First-principles data

formula & symmetry & system & functional & result & experiment \\
\hline
aluminum titanium vanadium nitride (AlTi$_{3}$V$_{2}$N$_{3}$) & P4/mmm & (111) facet & r²SCAN & surface formation energy 1.91 J/m² & - \\
Mo2N & R-3m & - & rev-vdW-DF2 & average volume per atom 11.9 A^3/atom & Mo2N (I41/amd): volume 11.76 Å³/atom (diffraction) \\
AsP$_{3}$Ru & Pc & - & r2SCAN+rVV10 & average volume per atom 16.2 A^3/atom & - \\
calcium thorium hydride (CaThH$_{4}$) & P4/mmm & - & PBEsol & calculated density 5.93 g/cm3; ΔE vs. competing phases 2 meV per atom; DOS at the Fermi level 0.26 per eV per atom & - \\